{"formula": "3R-MoSSe", "sg": "R3m", "case": "-1% biaxial strain in the (0001) plane", "xc": "PBE+D3(BJ)", "length of lattice vector a [Å]": 3.185, "c lattice constant [Å]": 18.57, "theoretical density [g/cm^3]": 6.322, "mean distance to the closest neighbouring atom [Å]": 2.438, "minimum distance from Mo to its nearest neighbors [Å]": 2.397, "largest Mo–ligand distance in the first coordination shell [Å]": 2.519}
{"formula": "Al4NiPt3", "sg": "#146", "xc": "PET-MAD-S 1.6 (machine-learned potential)", "volume [Å3/atom]": 14.0}
{"formula": "zinc oxide", "sg": "#194", "xc": "LDA", "energy difference ΔE with respect to the wurtzite phase [meV atom⁻¹]": 286.1}
{"formula": "ZrHfGe2O8", "sg": "#82", "case": "ε_biax = -2% in the (001) plane", "xc": "GGA-PBEsol", "volume [Å3/atom]": 10.1}
{"formula": "Ga3SbN4", "sg": "P-43m", "xc": "r2SCAN+D3(BJ)", "N(E) within ~0.2 eV of E_F [states/eV per atom]": 0.221}
{"formula": "In4Ag4Se7S", "sg": "#160", "xc": "SevenNet-l3i5 (machine-learned potential)", "volume [Å3/atom]": 22.8}
{"formula": "lead telluride", "sg": "#194", "xc": "B3PW91", "remark": "doubtful: the gap is so narrow that the bands may be crossed or inverted", "computed band-gap energy [eV]": 0.05, "observed": "PbTe (phase not stated): band gap 0.31 eV (298 K, direct, at L point)"}
{"formula": "potassium carbonate", "sg": "#194", "case": "-3% [0001] uniaxial strain", "xc": "SevenNet-0+D3(BJ) (machine-learned potential)", "volume [Å3/atom]": 16.2, "observed": "unstrained K2CO3 (P21/c): volume 15.66 Å³/atom (diffraction)"}
{"formula": "NiCo", "sg": "#123", "case": "ε_biax = +1.5% in the (001) plane", "xc": "GGA-PBEsol", "volume [Å3/atom]": 10.5}
{"formula": "Cu3Sb2P4", "sg": "#215", "xc": "MACE-MPA-0 (machine-learned potential)", "lowest Γ-point phonon frequency excluding acoustic modes (imaginary reported as negative) [cm-1]": 43.84}
{"formula": "Al7P3As2Sb2", "sg": "#160", "case": "ε_biax = -1.5% in the (0001) plane", "xc": "GGA-PBEsol", "energy difference ΔE with respect to the unstrained lattice [meV atom⁻¹]": 5.203, "avg. in-plane stress (+ = tension) [GPa]": -2.364}
{"formula": "CaCu5-type LaCo5", "sg": "P6/mmm", "case": "+1% uniaxial strain along [1-100]", "xc": "MACE-MPA-0 (machine-learned potential)", "energy difference ΔE with respect to the unstrained lattice [meV atom⁻¹]": 0.126, "uniaxial normal stress (compression negative) [GPa]": 0.301}